According to PBEsol, a thin (100)-oriented layer of Ga3Ti (~8 Å thick) has a density of states within about 0.2 eV of the Fermi energy of 0.730 states/eV per atom.
At the PET-OMat-S (machine-learned potential) level, V2Nb2Ta2C5N (Pm) shows a Hill-averaged shear modulus G_H of 104.0 GPa, an isotropic Young's modulus in the Voigt–Reuss–Hill (VRH) scheme of 274.1 GPa, a highest Γ-point phonon frequency of the simulation cell of 735.0 cm^-1 and an excess enthalpy over a mechanical mixture of P-6 TaNbVN3 and P-6 TaNbVC3 of -9.773 meV/atom.
At the PBE level, S_{Cl} in PbClI (Pnma) (1 of 8 replaced) shows a total magnetic moment per cell of 0.996 μ_B and a largest on-site spin moment of 0.215 μ_B.
At the LDA level, TaNb3O8 (Cmmm) (remark: doubtful: it includes the strain energy of another functional's geometry) shows an E_form of -2.97 eV atom⁻¹.
According to PBEsol, B20 RhGe has an atomic volume of 14.2 A^3/atom. Experimentally, RhGe (Pnma) has a volume of 15.01 Å³/atom (diffraction).
According to PBE, neutral Al_{i} in Al9Co2Eu (P6/mmm) (24-atom host supercell, chemical potentials taken from the elemental phases) has an energy of formation of 2.01 eV.
At the PET-MAD-S 1.6 (machine-learned potential) level, Na4H3F (Pm-3m) shows a Hill-averaged shear modulus G_H of 24.75 GPa, an isotropic Young's modulus in the Voigt–Reuss–Hill (VRH) scheme of 57.04 GPa, a highest Γ-point phonon frequency of the simulation cell of 852.7 cm^-1, an excess enthalpy over a mechanical mixture of Fm-3m NaF and Fm-3m NaH of -9.970 meV/atom, a ν (Hill average) of 0.152 and a longitudinal sound speed in the polycrystalline material of 5.757 km s⁻¹.
According to PBEsol0, F_{O} (site 2 of 2) in AlGaO3 (R32) (with 16.7% fluorine) has a theoretical width of the largest electronic gap close to E_F of 2.329 eV, a theoretical ε(lowest unoccupied) − ε(highest occupied) of 0.000 eV, a total magnetic moment per cell of 0.921 μ_B and a largest on-site spin moment of 0.420 μ_B. In the lab, AlGaO3 (alloy, R-3c) shows a band gap of 6.45 eV (film, XPS energy-loss onset).
At the PBE level, the (110) surface of RuIrNiCu (Pmm2) (4.4 Å film) shows a density of states within about 0.2 eV of the Fermi energy of 1.381 states/eV per atom.
At the PET-OMAD-S+D3(BJ) (machine-learned potential) level, cubic Na3SbS4 shows an atomic volume of 20.9 A^3/atom. In experiments on Na3SbS4 (P-421c), the volume is 23.39 Å³/atom (diffraction).
At the PBE level, ZnMg3SeS3 (Cm) shows an atomic volume of 23.2 A^3/atom.
At the PBEsol level, FeMn2SSe2 (P3m1) shows a density of states within about 0.4 eV of the Fermi energy of 0.780 states/eV per atom, a spin polarization P close to the Fermi level of -16.18 % and a largest on-site spin moment of 3.819 μ_B.
According to PBE, Ni_{Cu} in Al5CuW2 (Cmmm) (+1.6% biaxial strain in the (110) plane, 1/4 doping) has an a-axis length of 5.319 Å, a cell length b of 5.435 Å, a cell parameter along the c axis of 8.382 Å, an average distance from the dopant site to its 12 nearest neighbors of 2.720 Å and a relative change in volume per atom of -0.199 %.
According to PBEsol+D3, Sb_{S} (next to 2 Cd and 2 Hg) in HgCd2S3 (Cm) (1 of 15 replaced) (remark: doubtful: it includes the strain energy of another functional's geometry) has a substitutional energy of 2.63 eV.
According to PBE, the (010) facet of Ga3InAs4 (Cm) (d_slab = 10.4 Å) has a theoretical bandgap of 0.92 eV. In the lab, In0.25Ga0.75As (alloy, F-43m) shows a band gap of 1.18 eV (film, strained on GaAs, optical measurement).
According to PBEsol, the (001) facet of SnGe (Pmma) (12.3-Å-thick slab passivated with hydrogen) has a slab thickness between the outermost non-H nuclei of 10.48 Å and a closest contact distance among atoms other than hydrogen of 2.537 Å.
According to PBEsol, SnRh2V (I4/mmm) has an E_form of -0.43 eV atom⁻¹.
At the PBEsol level, AlGa3O6 (R3) shows a calculated density of 5.861 g/cc, an average nearest-neighbor distance ⟨d_NN⟩ of 1.907 Å, an a-axis length of 4.944 Å, a cell parameter along the c axis of 13.34 Å, a mean bond length at the Al site for 6-fold coordination of 1.925 Å and a mean bond length at the Ga site for 6-fold coordination of 2.003 Å.
At the r2SCAN level, the (010) surface of In5NP3As (Imm2) (4.1 Å film) shows a CBM depth below vacuum of 4.39 eV.
At the PBE level, SnZrS4 (Imma) shows an atomic volume of 24.5 A^3/atom.
According to PBE+D3(BJ), a 2D form of Ga4N3Cl3 (Cm) (1L) has an E_form of -0.56 eV atom⁻¹.
According to PBE, HfNiO3 (R-3) has a calculated density of 8.222 g/cc, an average nearest-neighbor distance ⟨d_NN⟩ of 2.051 Å, an a-axis length of 5.341 Å and a mean bond length at the Hf site for 6-fold coordination of 2.113 Å.
At the PBE level, a 2D form of Hf3S4Se2 shows a theoretical width of the largest electronic gap close to E_F of 0.928 eV and a theoretical ε(lowest unoccupied) − ε(highest occupied) of 0.928 eV.
According to PBEsol, the (11-20) facet of Si2GeSn (R3m) (4.1-Å-thick slab passivated with hydrogen) has a CBM depth below vacuum of 3.05 eV.